{"compound": "Sn₂CO₆", "space_group": "C222", "method": "DFT (LDA)", "calculated band gap [eV]": 1.63}
{"compound": "rocksalt silver monochloride", "space_group": "Fm-3m", "system": "pressurized to 2 GPa", "method": "GW (G0W0@PBE)", "calculated band gap [eV]": 2.16, "observed": "AgCl (Fm-3m) at ambient pressure: band gap = 3.2 eV (298 K)"}
{"compound": "ordered PbZr₀.₅Ti₀.₅O₃", "space_group": "P4/mmm", "method": "B3LYP", "calculated band gap [eV]": 3.85}
{"compound": "GaBP₂", "space_group": "R3m", "method": "rev-vdW-DF2", "calculated band gap [eV]": 0.49}
{"compound": "SiC (carborundum)", "space_group": "P3m1", "method": "GW (G0W0@PBE)", "calculated band gap [eV]": 1.29, "observed": "SiC (8-layer polytype, P63mc): band gap = 2.8 eV (optical)"}
{"compound": "SrCaTi2O6", "space_group": "P4mm", "system": "+3.6% biaxial strain in the (001) plane, other dimensions held", "method": "DFT-PBEsol", "calculated band gap [eV]": 1.76}
{"compound": "InAlO₃", "space_group": "C2/m", "method": "HSE06@PBE", "calculated band gap [eV]": 3.58}
{"compound": "Bi₄Sb₂STe₈", "space_group": "C2/m", "method": "DFT-HSE06", "calculated band gap [eV]": 0.58}
{"compound": "SnSi₂O₆", "space_group": "C222", "method": "HSE06@PBE", "calculated band gap [eV]": 4.99}
{"compound": "LiLaPbP₂", "space_group": "Pmmm", "system": "-0.75% isotropic strain within the (001) plane", "method": "DFT-PBE", "calculated band gap [eV]": 0.00}
{"compound": "Mn₂Ta₂O₇", "space_group": "Fd-3m", "system": "spins antiparallel between neighbouring (001) planes", "method": "DFT-HSE06", "calculated band gap [eV]": 3.53}
{"compound": "NaInW₂O₈ (sodium indium double tungstate)", "space_group": "P2", "system": "in the unit cell of CuInW₂O₈", "method": "DFT-HSE06", "calculated band gap [eV]": 4.63}
{"compound": "TiTe₂ (titanium(IV) telluride)", "system": "2D form", "method": "HSE03", "calculated band gap [eV]": 0.00}
{"compound": "Cd4SSe3", "space_group": "P4/mmm", "method": "DFT-r2SCAN", "remark": "doubtful: the gap is so narrow that the bands may be crossed or inverted", "calculated band gap [eV]": 0.04}
{"compound": "SrPbTi₂O₆", "space_group": "P4/mmm", "method": "HSEsol", "calculated band gap [eV]": 3.17, "observed": "Pb0.5Sr0.5TiO3 (alloy): optical gap = 3.55 eV (film)"}
{"compound": "Mg3P2", "space_group": "P-3m1", "system": "+0.5% biaxial strain in the (0001) plane", "method": "PBE+D3", "calculated band gap [eV]": 1.19, "observed": "unstrained Mg3P2 (Ia-3): band gap = 1.6 eV (approximate value)"}
{"compound": "LiInTe₂ (lithium indium ditelluride)", "space_group": "P3m1", "system": "+2.25% isotropic strain within the (0001) plane", "method": "DFT-PBE", "calculated band gap [eV]": 0.00, "observed": "unstrained LiInTe2 (tetragonal, I-42d): band gap = 1.5 eV (direct)"}
{"compound": "monoclinic indium(II) selenide", "method": "r2SCAN+D3(BJ)-ATM", "remark": "doubtful: it relaxed to a cell whose proportions differ from the given one's by over 8%", "calculated band gap [eV]": 1.43, "observed": "InSe (R3m): band gap = 1.35 eV (at an unstated temperature, from exciton peaks in transmission)"}
{"compound": "SnPtSe₄", "system": "2D form", "method": "HSEsol", "calculated band gap [eV]": 1.52}
{"compound": "ZnSn₃O₄", "space_group": "P4mm", "system": "pressurized to 3 GPa", "method": "optB88-vdW", "calculated band gap [eV]": 0.63}
{"compound": "ordered Ga₀.₅Sc₀.₅N", "space_group": "P3m1", "method": "DFT-HSE06", "calculated band gap [eV]": 3.29}
{"compound": "perovskite barium metastannate", "method": "GW (G0W0@PBE)", "calculated band gap [eV]": 1.31, "observed": "band gap = 3.1 eV (perovskite)"}
{"compound": "Zn2SSe", "space_group": "P3m1", "system": "-1.5% uniaxial strain along [0001]", "method": "HSE06@PBE", "calculated band gap [eV]": 2.71}
{"compound": "HfSi2O6", "space_group": "C222", "method": "DFT-HSE06", "calculated band gap [eV]": 6.64}